r2SCAN+rVV10 run on SmAgUO5 (space group P-1) finished: volume = 15.0 Å³/atom
DFT-r2SCAN run on K₂Ba₂GaGe₂ (space group C2/m, no. 12) finished: volume = 37.8 Å³/atom
DFT-r2SCAN run on PbZn₂O₄ (space group Imma, no. 74) finished: volume = 12.3 Å³/atom
r2SCAN+U run on CrNbVO6 (space group P-421m) finished: volume = 10.5 Å³/atom
r2SCAN+rVV10 run on Mn₂Sc₂Se₅ (space group I4/mmm, no. 139) finished: volume = 22.7 Å³/atom
r2SCAN+U+rVV10 run on VN₂O₇ (space group P-1, no. 2) finished: volume = 14.8 Å³/atom
r2SCAN+rVV10 run on CuPd2F6 (space group Pbca) finished: volume = 11.7 Å³/atom
r2SCAN+U run on rutile TiO₂ (space group P4₂/mnm, no. 136) finished: volume = 10.4 Å³/atom [observed: volume = 10.40 Å³/atom (diffraction)]
DFT-r2SCAN run on FeB-type MnB (space group Pnma, no. 62) finished: volume = 8.3 Å³/atom [observed: volume = 8.59 Å³/atom (300 K, diffraction)]
DFT-r2SCAN run on Hf₂Os₆B (space group Fm-3m, no. 225) finished: volume = 14.5 Å³/atom
r2SCAN+rVV10 run on Ni3Ga2Sb4 (space group C2/m) finished: volume = 18.6 Å³/atom
r2SCAN+rVV10 run on CdAlGeAs3 (space group Pc) finished: volume = 24.2 Å³/atom